Simulation summary

EV93 predicts that the (110) surface of rock-salt GaN (Fm-3m) (10.5 Å film) has a work function of 4.1 eV. Measurements on GaN (P63mc) find a work function of 4.1 eV.
HSE06 hybrid DFT predicts that TaW₂Mo(010) surface (Immm, No. 71) (4.5 Å slab) has a work function of 4.6 eV.
HSE06 hybrid DFT predicts that a (100) film of SrAu2Al2 (about 9 Å thick (on the ordered crystal's own axes)) has a work function of 3.7 eV.
rMGGAC predicts that a 2D slab of Ta₃WSe₈ (Cm, No. 8) (number of layers: 1) has a work function of 5.5 eV.
HSE06 hybrid DFT gives Ti₄Mo₃(0001) surface (R3̄m, No. 166) (12.8 Å slab) a work function of 4.0 eV.
HSE06 hybrid DFT gives the (11-20) surface of NiCuSn6 (R-3) (9.3 Å film) a work function of 4.3 eV.
MS-B86bl predicts that yttrium hypocarbide electride(101̄1) surface (R3̄m, No. 166) (6.1 Å slab) has a work function of 2.7 eV. Experiment gives Y2C (R-3m) a work function of 2.9 eV (polycrystal, photoelectron spectroscopy).
MS0 predicts that TaIr₅(100) surface (Cmmm, No. 65) (3.9 Å slab) has a work function of 5.1 eV.
BEEF-vdW predicts that ScZnIn(112̄0) surface (P6₃mc, No. 186) (6.7 Å slab) has a work function of 4.4 eV.
r2SCAN+D3(BJ) gives Sr₂CaAu(110) surface (Pnma, No. 62) (9.4 Å slab) a work function of 2.6 eV.
r2SCAN meta-GGA predicts that the (100) surface of LaAuAl (Imm2) (4.6 Å film) has a work function of 3.4 eV.
r2SCAN+SOC predicts that YTaN₂(112̄0) surface (P6₃/mmc, No. 194) (6.3 Å slab) has a work function of 3.2 eV.